Computed values

Task: estimate the LDA result for BaScAuTe3 (space group Cmcm) (remark: doubtful: it includes the strain energy of another functional's geometry).
Answer: ΔHf -1.1 eV atom⁻¹

Task: estimate the optB86b-vdW result for a sheet of Sn2Te2Se (space group R-3m) (1 layer) (remark: doubtful: it includes the strain energy of another functional's geometry).
Answer: ΔHf -0.2 eV atom⁻¹

Q: What does SevenNet-0 (machine-learned potential) give for Co₈Si (space group I4/mmm)?
A: The ΔHf is -0.1 eV atom⁻¹.

Q: What does r2SCAN give for NiCu₈ (space group I4/mmm)?
A: The ΔHf is 0.0 eV atom⁻¹.

Task: estimate the r2SCAN result for A15 triniobium tin.
Answer: ΔHf -0.2 eV atom⁻¹
As measured, NbSn0.3333 (alloy, Pm-3n) has a formation enthalpy of -21.59 kJ/mol, or -0.1678 eV/atom (298 K, Knudsen effusion mass spectrometry at high temperature).

Task: estimate the rMS-RPBEl result for a 2D sheet of HfZrVS₆ (space group R3) (thickness 1 layer) (remark: doubtful: it includes the strain energy of another functional's geometry).
Answer: ΔHf -1.2 eV atom⁻¹

Task: estimate the r2SCAN result for Sn₃Ge₂ (space group R3m).
Answer: ΔHf 0.0 eV atom⁻¹

Q: What does r2SCAN give for Zn₂SnS₄ (space group P-42m)?
A: The ΔHf is -0.7 eV atom⁻¹.

Q: What does PET-OMat-S (machine-learned potential) give for La₃RuIn (space group P6₃/mmc)?
A: The ΔHf is -0.4 eV atom⁻¹.

Task: estimate the PET-OMAD-S (machine-learned potential) result for W2Pt3Pd (space group Pmm2).
Answer: ΔHf -0.3 eV atom⁻¹

Task: estimate the TM result for Sn₃Ge₄ (space group C2/m) (remark: doubtful: it includes the strain energy of another functional's geometry).
Answer: ΔHf 0.0 eV atom⁻¹

Task: estimate the MACE-MPA-0+D3(BJ) (machine-learned potential) result for Hf₂TiN₂O₃ (space group Amm2).
Answer: ΔHf -2.8 eV atom⁻¹

Task: estimate the LDA result for MoCr (space group Fd-3m) (remark: doubtful: it includes the strain energy of another functional's geometry).
Answer: ΔHf 0.1 eV atom⁻¹

Q: What does HSE06 give for TlBr (space group P63/mmc)?
A: The ΔHf is -1.0 eV atom⁻¹.
Measurements on TlBr (Pm-3m) find a formation enthalpy of -173.2 kJ/mol (298.15 K).

Q: What does SevenNet-0 (machine-learned potential) give for Mg2YAg (space group F-43m)?
A: The ΔHf is -0.2 eV atom⁻¹.

Q: What does PBEsol give for GaPbIO₆ (space group P312)?
A: The ΔHf is -1.1 eV atom⁻¹.